DFT results

We ran DFT (r2SCAN) on the (001) surface of rutile-type PdF2 in P42/mnm (3.5 Å film) and found that its E_vac − E_VBM is 5.7 eV.

We ran hybrid DFT (HSE06) on Zr substituting for Ti in TiRhAs in Pnma (12.5% Zr) (remark: doubtful: the k-mesh, or the interpolation on it, may be too coarse) and found that its N(E) within ~0.4 eV of E_F is 0.212 states/eV per atom.

We ran DFT-PBEsol on neutral Te on the Se site (TeSe) (site 2 of 2) in a sheet of Mo₄S₅Se₂Te (36-atom supercell) (remark: doubtful) and found that its E_vac − E_VBM is 5.2 eV.

We ran PET-OMat-S (machine-learned potential) on monoclinic Al₈Pt₄WRu in No. 12 and found that its S-wave velocity of the polycrystalline material is 2.710 km/s and its Θ_D (elastic) is 360.1 K.

We ran DFT (r2SCAN) on cubic GaFeRuHf in No. 216 and found that its N(E) within ~0.2 eV of E_F is 0.985 states/eV per atom, its avg. Fermi velocity v_F is 1.912 10⁵ m/s, its spin polarisation in the vicinity of the Fermi level is -90.60 % and its largest on-site spin moment is 1.364 μB.

When tetragonal Cu₂PdY₃(110) surface in No. 123 (9.7 Å thick film) is calculated with rVV10, the electron work function is 3.5 eV.

When a Cu substitutional on Ti (CuTi) in A15 AuTi₃ (site fraction 1/24) is calculated with DFT-PBEsol, the energy of substitution is 1.0 eV.

We ran DFT-PBEsol on a Co substitutional on Pt (CoPt) (10-fold site) in orthorhombic Pt₂MoSi₃ in No. 26 (site fraction 1/8) and found that its N(E) within ~0.4 eV of E_F is 0.214 states/eV per atom.

When cubic InNbTi₂ in No. 225 is calculated with MS-PBEl (remark: doubtful: it includes the strain energy of another functional's geometry), the enthalpy of formation is -0.2 eV per atom.

When an O substitutional on F (OF) (next to 1 Au) in monoclinic AuCuF₅ in No. 15 (site fraction 1/20) is calculated with r2SCAN+D3(BJ), the total magnetization of the cell is 5 μB and the largest on-site spin moment is 0.908 μB.

We ran MACE-MPA-0 (machine-learned potential) on neutral Cu on the Ge site (CuGe) in orthorhombic GaCu₂CaGe in No. 44 (25-atom simulation cell, with respect to the elemental phases) and found that its E_form is 0.8 eV.

When trigonal WNbHfC₃ in No. 156 is calculated with hybrid DFT (HSE06) (remark: doubtful: it includes the strain energy of another functional's geometry), the enthalpy of formation is -0.5 eV per atom.

When tetragonal CuCs₂BrCl₆(100) surface in No. 139 (11.2 Å thick film) is calculated with DFT (r2SCAN), the surface energy σ is 0.1 J m⁻².

When Na2TiF6 in P-31m is calculated with MS0, the atomic volume is 13 Å³ per atom. Measurements on Na2TiF6 (P-3m1) find a volume of 13.93 Å³/atom (diffraction).

We ran DFT-PBEsol on neutral Ir on the U site (IrU) in tetragonal IrU₂C₂ in No. 139 (25-atom simulation cell, with respect to the elemental phases) and found that its E_form is 2.3 eV.

When a neutral Sn vacancy in Cu2ZnSnO4 in C2/m (32-atom cell, from the pure elements) is calculated with DFT-PBEsol, the E_form is 6.4 eV.